Calculated properties

r2SCAN run on CsNiCl3 [P6_3/mmc] finished: magnetic moment = 0.4 μB per atom
PBEsol run on LuNbO4 [P-4m2], 4 GPa finished: volume = 11 Å³ per atom
PBE run on ζ′-Au5Sn, -4.5% uniaxial deformation along [1-100] finished: mean transverse strain = 1.920 %
r2SCAN run on VTaC2 [P4/mmm] finished: volume = 10 Å³ per atom
LDA run on LaAgZn [P-6m2] (remark: doubtful: it includes the strain energy of another functional's geometry) finished: formation energy = -0.3 eV per atom
PBE run on InAlTe3 [P6_3/mmc], 2 GPa finished: change in volume = -4.273 %
RPBE run on Co2PtNi9 [P4/mmm] finished: magnetic moment = 0.8 μB per atom
r2SCAN run on WMoN2 [Pmma], +3% uniaxial strain along [010], other dimensions held finished: mean distance to the nearest neighbour = 2.189 Å, shortest distance from Mo to its first shell of neighbours = 2.212 Å, longest distance from Mo to its first shell of neighbours = 2.214 Å
PBEsol run on SrAg4AsSb [R3m], -1.6% uniaxial deformation along [0001] finished: lattice constant a = 4.613 Å, lattice constant c = 24.08 Å, density = 8.035 g/cm³, mean distance to the nearest neighbour = 2.779 Å, shortest distance from As to its first shell of neighbours = 2.647 Å, longest distance from As to its first shell of neighbours = 2.715 Å
revPBE run on ThCr2Si2-type BaRu2As2 finished: formation energy = -0.7 eV per atom
PBEsol run on As, ultrathin sheet finished: electron affinity = 3.9 eV
r2SCAN run on SnSiO4 [P321], on the lattice of GeSiO4 finished: hole mass (harmonic mean over directions) = 1.118 m_e
MACE-MPA-0 (machine-learned potential) run on chalcopyrite MgSiN2 finished: volume = 11 Å³ per atom
PBEsol run on ordered Mg0.5Zn0.5Se [R-3m], -1% uniaxial deformation along [0001] (remark: doubtful: the gap is so narrow that the bands may be inverted) finished: electron effective mass = 0.21 electron masses
PBEsol run on CoNiSi2 [Pmm2], -1.5% uniaxial strain along [001], other dimensions held finished: magnetic moment = 0.1 μB per atom
PBE+D3(BJ) run on MgSiO3 [C2/m] (remark: doubtful: it includes the strain energy of another functional's geometry) finished: formation energy = -2.7 eV per atom; vs experiment: MgSiO3 (I): formation enthalpy = -3.2107 eV/atom (298.15 K, HF solution calorimetry)
PBEsol run on Sr2ZrNbO6 [P4/mmm] finished: volume = 14 Å³ per atom
PBE run on In3Ag5O4 [C2/m] finished: formation energy = -0.3 eV per atom
LDA (VWN) run on Ta2WPtSi4 [Pm] finished: density of states within about 0.2 eV of the Fermi level = 0.592 states/eV per atom
r2SCAN run on LaMn2O4 [C2/c] finished: magnetic moment = 0.0 μB per atom
HSE03 run on ScGe2SbTe5 [P3m1], under biaxial strain of +3% in the (0001) plane finished: calculated smallest direct gap = 0.523 eV
PBE run on WO3 [Pm-3m] finished: lattice constant a = 3.834 Å, density = 6.829 g/cm³, mean distance to the nearest neighbour = 1.917 Å, shortest distance from W to another atom = 1.917 Å; vs experiment: a = 3.772 Å (powder); WO3 (P21/c): density = 7.16 g/cm³ (crystalline, approximate)
r2SCAN run on MgGeNBi [P3m1] finished: density of states within about 0.2 eV of the Fermi level = 0.121 states/eV per atom
PET-OMat-S (machine-learned potential) run on ordered Ta0.5Nb0.5Ru3 [P4/mmm] finished: formation energy = -0.1 eV per atom